Calculated properties

At the DFT-PBEsol level, Mn3FePt2Ni6 [Pmm2] shows a computed bandgap of 0.00 eV.

According to HSE12s, KAlSnPbO₆ [R3, rhombohedral] has a computed bandgap of 1.89 eV.

According to sX-LDA, Na₂AgTl₃S₆ [C2/m, monoclinic] (ε_biax = +2.25% in the (001) plane, all other strains zero) has a computed bandgap of 0.70 eV.

At the hybrid DFT (HSE06) level, RuPtNi3Al5 [P4mm] shows a computed bandgap of 0.00 eV.

According to evGW@r2SCAN, lithium aluminum selenide [I4̄2d, tetragonal] has a computed bandgap of 4.81 eV. Measurements on LiAlSe2 (Pna21) find a band gap of 3.6 eV (powder, optical band gap).

According to r2SCAN-L, Zr3TiS8 [R-3m] has a computed bandgap of 0.77 eV.

According to PBE0, bromoform (CHBr₃) [P6₃, hexagonal] (P = 4 GPa) has a computed bandgap of 5.46 eV.

According to DFT-PBEsol, Hf₂InN [R3̄m, rhombohedral] has a computed bandgap of 0.00 eV.

At the HSE06+D3(BJ) level, C₄N₅S₃ [P1̄, triclinic] (P = 1.5 GPa) shows a computed bandgap of 0.00 eV.

At the TASK level, Ba2SnTe3 [C2/c] shows a computed bandgap of 2.59 eV.

According to hybrid DFT (HSE06), CaZnAs [C2/m, monoclinic] has a computed bandgap of 0.83 eV.

According to PBE0, RbIF [I4/mmm, tetragonal] (constrained to the CsIF lattice) has a computed bandgap of 3.32 eV.

According to DFT (r2SCAN), In₃Al₂BP₆ [P3m1, trigonal] (P = 6 GPa) (remark: doubtful: the gap is so narrow that the bands may be crossed or inverted) has a computed bandgap of 0.10 eV.

At the HSEsol level, Ca₃SiO [Imma, orthorhombic] (uniaxially strained by +2% along [100]) shows a computed bandgap of 0.49 eV. When unstrained Ca3SiO (Imma) is measured, the band gap is 0.87 eV (powder, diffuse reflectance).

At the ωB97X level, Cu₂CdSiTe₄ [Ama2, orthorhombic] shows a computed bandgap of 5.25 eV.

According to r2SCAN+rVV10, wolframite-type MgWO4 [P2/c] (+1% biaxial strain in the (001) plane, other dimensions held) has a computed bandgap of 3.70 eV. When unstrained MgWO4 (wolframite, monoclinic, P2/c) is measured, the band gap is 4.06 eV.